Q: What does DFT (r2SCAN) give for Co6Ge3Si3Ti (P3m1, no. 156) ((0001)-plane biaxial strain: -3%)?
A: The density of states N(E) averaged over approximately EF ± 0.4 eV is 0.586 states/eV per atom, the spin polarization near EF is 0.67 % and the largest atomic spin magnetic moment is 0.605 Bohr magnetons.

Q: What does rev-vdW-DF2 give for MoTe4W (P-6m2, no. 187) (-2.4% equibiaxial strain in (0001), other strain components zero) (remark: doubtful)?
A: The E_strain is 15.53 meV/atom.

Q: What does DFT-PBEsol give for N8Ti7Zr (P2/m, no. 10) (+2.4% [001] uniaxial strain)?
A: The cell volume per atom is 9.7 Å^3/atom.

Q: What does CHGNet 0.3.0 (machine-learned potential) give for NaNO2 (Imm2) (-0.8% uniaxial strain along [010]) (remark: doubtful: it relaxed to a cell whose proportions differ from the given one's by over 8%)?
A: The min. optical phonon freq. at Γ (imag. as negative) is -52.90 cm⁻¹.

Q: What does DFT-PBEsol give for GeSi4 (R3m, no. 160) (+1.5% [11-20] uniaxial strain)?
A: The calculated bandgap energy is 0.29 eV.
When Si0.8Ge0.2 (alloy, amorphous) is measured, the optical gap is 1.62 eV (film, hydrogenated (a-Si1-xGex:H), glow discharge).

Q: What does DFT (r2SCAN) give for L12 FeNi3 (Pm-3m)?
A: The total density of states (TDOS) at EF is 0.626 states/eV per atom, the avg. Fermi velocity vF is 3.904 10⁵ m/s, the spin polarization near EF is -56.15 % and the largest atomic spin magnetic moment is 3.189 Bohr magnetons.
Measurements on it find an ordered moment of 2.75 μB (for Fe, neutron diffraction).

Task: estimate the WC result for Ba2Sb (I4/mmm, no. 139) (strained +3.6% in shear between [110] and [001]).
Answer: calculated bandgap energy 0.00 eV

Task: estimate the GFN1-xTB (tight binding) result for CdGa4O8Zn (F-43m, no. 216) ((001)-plane biaxial strain: -4.5%).
Answer: cell volume per atom 11.5 Å^3/atom

Task: estimate the DFT-PBE result for GdIr2KSe6 (P4/mmm, no. 123) ((001)-plane biaxial strain: +1.2%).
Answer: density of states N(E) averaged over approximately EF ± 0.2 eV 0.761 states/eV per atom, spin polarization near EF -2.07 % and average in-plane stress (tensile positive) 1.073 GPa

Q: What does rigid-ion Morse (force field) give for GeSiO4 (I41md) (+1% uniaxial strain along [110], other dimensions held)?
A: The E_strain is 1.183 meV/atom and the uniaxial tensile stress (negative in compression) is 4.223 GPa.

Q: What does DFT-PBE give for fluorite titanium dioxide?
A: The cell volume per atom is 9.4 Å^3/atom.
Measurements on TiO2 (P42/mnm) find a volume of 10.41 Å³/atom (diffraction).

Q: What does DFT-PBEsol give for AuSbSn8 (C222, no. 21) ((010)-plane biaxial strain: +1.5%)?
A: The lattice parameter a is 6.515 Å, the b-axis lattice constant is 11.72 Å, the c is 6.987 Å, the crystal density is 7.893 g/cm3 and the average nearest-neighbor distance is 2.903 Å.

Task: estimate the DFT (r2SCAN) result for B2 HfCo (Pm-3m) (remark: not the ground state).
Answer: net magnetic moment μ 0.49 μ_B/atom

Q: What does DFT (LDA) give for HgS2Zn (P3m1, no. 156)?
A: The lattice parameter a is 3.906 Å, the c is 32.67 Å, the crystal density is 6.349 g/cm3 and the average nearest-neighbor distance is 2.370 Å.

Task: estimate the PET-OMAD-S (machine-learned potential) result for As6Ta5 (P63/mcm, no. 193).
Answer: cell volume per atom 17.9 Å^3/atom

Task: estimate the MACE-MPA-0+D3(BJ) (machine-learned potential) result for a nanosheet of platinum dioxide (PtO2) (biaxial in-plane strain ε = -1.6%).
Answer: E_strain 8.508 meV/atom and average in-plane stress (tensile positive) -3.074 N/m